| Compound | Functional | Length of lattice vector a [Å] | experiment |
|---|---|---|---|
| zincochromite (ZnCr2O4) | vdW-DF3-opt2 | 8.316 | a = 8.322 Å (cubic spinel, 59.3 K, synchrotron X-ray powder diffraction) |